Calculated properties

[DFT-r2SCAN] Sr3In2(PO4)4 in P21/c: bulk modulus B = 45 GPa
[DFT-r2SCAN] cubic CdIn₂S₄ in Fd3̄m, no. 227: bulk modulus B = 74 GPa; vs experiment: bulk modulus = 78 GPa (powder, high-pressure X-ray diffraction)
[DFT-r2SCAN] tetragonal Ni₂ZnSi in P4/mmm, no. 123: bulk modulus B = 180 GPa
[DFT-r2SCAN] rhombohedral BaPdPtGa in R3m, no. 160: bulk modulus B = 66 GPa
[r2SCAN+U] o-LiMnO₂: bulk modulus B = 116 GPa
[DFT-r2SCAN] W5SiB2 in I4/mcm: bulk modulus B = 323 GPa
[DFT-r2SCAN] cubic Ba₄SrSb₃O₁₂ in Im3̄m, no. 229: bulk modulus B = 127 GPa
[DFT-r2SCAN] monoclinic Y₅TaN₆ in C2/m, no. 12: bulk modulus B = 194 GPa
[r2SCAN+rVV10] Sr4AsNTe in Cmcm: bulk modulus B = 46 GPa
[DFT-r2SCAN] tetragonal Ca₂Rh₃PdAs₄ in P4̄m2, no. 115: bulk modulus B = 120 GPa
[DFT-r2SCAN] tetragonal YMo₂Al₄ in I4/mmm, no. 139: bulk modulus B = 141 GPa
[DFT-r2SCAN] tetragonal La₂MgZn₄Ga₃ in P4̄m2, no. 115: bulk modulus B = 72 GPa